Calculated properties

Within PET-OMAD-S (machine-learned potential), CaMg2Bi2 [P-3m1] (at 1 GPa) is found to have a volume of 28.7 Å3/atom. In experiments on CaMg2Bi2 (P-3m1) at ambient pressure, the volume is 29.76 Å³/atom (diffraction).

trigonal TiSi2C3 [P3m1] was studied in LDA, where its volume equals 10.9 Å3/atom.

Within PBEsol, rhombohedral In3GaN4 (indium gallium nitride) [R-3m] is found to have a volume of 11.8 Å3/atom.

wurtzite CdSe [P63mc] was studied in MACE-MPA-0 (machine-learned potential), where its volume equals 30.3 Å3/atom. As measured, it has a volume of 28.05 Å³/atom (diffraction).

Nb3ZrN4 [P-6m2] was studied in SevenNet-0 (machine-learned potential), where its volume equals 11.2 Å3/atom.

Within BLYP, rock-salt yttrium monosulfide is found to have a volume of 22.2 Å3/atom. In experiments on it, the volume is 20.65 Å³/atom (diffraction).

zinc-blende HgSe [F-43m] was studied in AM05, where its volume equals 29.1 Å3/atom. Experimentally, it has a volume of 27.98 Å³/atom (diffraction).

Within PET-OMAD-S (machine-learned potential), monoclinic ZrO2 [P21/c] (at 3 GPa) is found to have a volume of 11.3 Å3/atom. When ZrO2 (P21/c) at ambient pressure is measured, the volume is 11.73 Å³/atom (298 K, diffraction).

Within SCAN, nitratine (NaNO3) [R-3c] is found to have a volume of 11.8 Å3/atom. In experiments on NaNO3 (R-3c), the volume is 12.69 Å³/atom (diffraction).

C15 SrIr2 was studied in PBE, where its volume equals 19.5 Å3/atom.

tetragonal rutile tin dioxide (under biaxial strain of -1% in the (001) plane) was studied in rigid-ion Morse (force field), where its volume equals 11.8 Å3/atom. When unstrained SnO2 (P42/mnm) is measured, the volume is 11.92 Å³/atom (diffraction).

diamond (carbon) (under biaxial strain of -1.6% in the (001) plane) was studied in PET-OMAD-S (machine-learned potential), where its volume equals 5.5 Å3/atom. As measured, unstrained C (Fd-3m) has a volume of 5.67 Å³/atom (323 K, diffraction).

Within PBE, NbC [P63/mmc] is found to have a volume of 11.2 Å3/atom. In experiments on NbC (Fm-3m), the volume is 11.16 Å³/atom (diffraction).

rutile zinc fluoride [P4_2/mnm] was studied in PBEsol (remark: doubtful), where its volume equals 11.7 Å3/atom. As measured, ZnF2 (P42/mnm) has a volume of 11.56 Å³/atom (293 K, diffraction).

Within AM05, tetragonal Mo-Ru-Ni-Al compound MoRuNiAl [P4mm] is found to have a volume of 13.0 Å3/atom.

wurtzite zinc telluride [P6_3mc] (under biaxial strain of -1.2% in the (0001) plane) was studied in AM05, where its volume equals 27.8 Å3/atom. When unstrained ZnTe (P63mc) is measured, the volume is 27.59 Å³/atom (diffraction).

B1 barium telluride was studied in optB88-vdW, where its volume equals 43.4 Å3/atom. Experimentally, it has a volume of 42.62 Å³/atom (diffraction).

Within PET-OMAD-S (machine-learned potential), xenotime YPO4 [I41/amd] is found to have a volume of 11.9 Å3/atom. In experiments on it, the volume is 11.90 Å³/atom (diffraction).

Within r²SCAN, B2 RhAl [Pm-3m] (at 6 GPa) is found to have a volume of 12.9 Å3/atom.

Within GFN1-xTB (tight binding), diamond-cubic germanium [Fd-3m] is found to have a volume of 24.4 Å3/atom. When Ge (Fd-3m) is measured, the volume is 22.64 Å³/atom (298 K, diffraction).

zinc-blende beryllium sulfide was studied in PBEsol, where its volume equals 14.3 Å3/atom.

Within MACE-MPA-0 (machine-learned potential), D022 vanadium trialuminide [I4/mmm] (under biaxial strain of +2% in the (001) plane) is found to have a volume of 14.7 Å3/atom.

Within PBEsol, cubic barium fluoride [Fm-3m] is found to have a volume of 19.2 Å3/atom. In experiments on BaF2 (Fm-3m), the volume is 19.86 Å³/atom (diffraction).

Within PET-OMat-S (machine-learned potential), tetragonal BeZnS2 (beryllium zinc sulfide) [P-4m2] is found to have a volume of 17.2 Å3/atom.

Within PBEsol, cubic Na4BrCl3 [Pm-3m] is found to have a volume of 22.9 Å3/atom.

B2 ZrRu (2 GPa) was studied in PBEsol, where its volume equals 16.7 Å3/atom. Experimentally, ZrRu (Pm-3m) at ambient pressure has a volume of 17.21 Å³/atom (diffraction).

trigonal InGaN2 (indium gallium nitride) [P3m1] (under biaxial strain of +2.4% in the (0001) plane) was studied in GFN1-xTB (tight binding), where its volume equals 15.5 Å3/atom.

rock-salt MgS [Fm-3m] (at 5 GPa) was studied in PBEsol, where its volume equals 16.4 Å3/atom. As measured, MgS (Fm-3m) at ambient pressure has a volume of 17.61 Å³/atom (diffraction).

Within PET-OMAD-S (machine-learned potential), rhombohedral In2NP [R3m] is found to have a volume of 20.2 Å3/atom.

Within PBEsol, tetragonal TiSiC2 [P-4m2] is found to have a volume of 11.6 Å3/atom.

hexagonal diamond silicon [P6_3/mmc] (8 GPa) was studied in EDIP (force field), where its volume equals 18.5 Å3/atom. As measured, Si (Fd-3m) at ambient pressure has a volume of 20.02 Å³/atom (300 K, diffraction).

L12 LuPt3 [Pm-3m] was studied in PBEsol, where its volume equals 16.3 Å3/atom. Experimentally, it has a volume of 16.33 Å³/atom (diffraction).